Within r2SCAN meta-GGA, Ca2NiWO6 [P21/c, #14] is found to have a largest local magnetic moment (spin contribution) of 1.690 μ_B. In experiments on it, the ordered moment is 1.94 μB (for Ni, at 10 K, by neutron diffraction, on a powder).

Within GGA-PBE, La3Ni13B2 [P6/mmm, #191] is found to have a largest local magnetic moment (spin contribution) of 0.210 μ_B.